First-principles data

crystal; symmetry; functional; result; measured
dehydroxylated pyrophyllite (Al2Si4O11); P-1; rVV10; "unit cell dimension a 5.230 Å; unit-cell parameter b 5.236 Å; cell length c 9.475 Å; ρ_calc 2.537 g/cm³; average nearest-neighbor distance ⟨dNN⟩ 1.645 Å"; a = 5.191 Å (powder X-ray diffraction, on the paper's own axes)
MgZn5S6; Pmm2; r²SCAN; computed bandgap energy 2.85 eV; -
CaHgAsCl; R-3m; r²SCAN+D4; V/N 24.9 Å³/atom; -
CdTlPSe; R3m; GAM; incompressibility 38 GPa; -